compound, space group, case, method, remark, result, experiment
MnAgAl2, P4/mmm, "(110) surface, 9.8 Å film", HSE06, -, largest atomic spin magnetic moment 4.114 μB, -
CdSnO3, Pnma, "(001) surface, 11.0 Å film", HSE06, -, E_surf 1.21 J/m^2, -
ordered Sc0.375In0.125Al0.5N, Pm, "O_N defect (site 3 of 8), 4.17% O", BLYP, "doubtful: the moment doesn't fit the electron count, so bands are partly filled on this k-mesh", calculated largest spacing between adjacent energy levels near the Fermi level 1.945 eV; calculated energy separation between the highest filled and lowest empty states 0.000 eV, -
InSiTe3, P-31m, "sheet, 1 layer", PBEsol+D3, -, electron effective mass 0.28 m_e, -
ordered Y4Ge2.5Sn0.5, I-4, -, PET-OMat-S (machine-learned potential), -, ΔE_f -0.87 eV per atom, -
Ga2 Mg4 Sr1 (100), Cmmm, 11.3 Å film, LDA, doubtful: it includes the strain energy of another functional's geometry, E_surf 0.95 J/m^2, -
WV2O6, P42/mnm, -, PBEsol, -, "near-Fermi-level density of states (DOS, window half-width ≈ 0.4 eV) 0.565 states/eV per atom; electron spin polarization in an energy window around E_F 45.89 %; largest atomic spin magnetic moment 1.283 μB", "ordered moment 0.9 μB (for V, neutron powder diffraction)"
Cu1 Mg11 Y1, C2/m, "neutral Y_Cu defect, 52-atom cell, from the pure elements", PBEsol, doubtful, E_f 0.89 eV, -
Ir3 Ni1 Si2, P-4m2, "Ge_Si defect, 1 in 8", HSE06, -, substitution energy 1.30 eV, -
BeLa3CrS7, P63, -, GAM, not the ground state, largest atomic spin magnetic moment 3.163 μB, -
Ag1 La1 Se3 Sr1 (010), P2_1/m, 8.5 Å film, PBEsol, -, E_surf 0.76 J/m^2, -
CoPdP, P4/nmm, -, optB88-vdW, -, "near-Fermi-level density of states (DOS, window half-width ≈ 0.2 eV) 0.258 states/eV per atom", -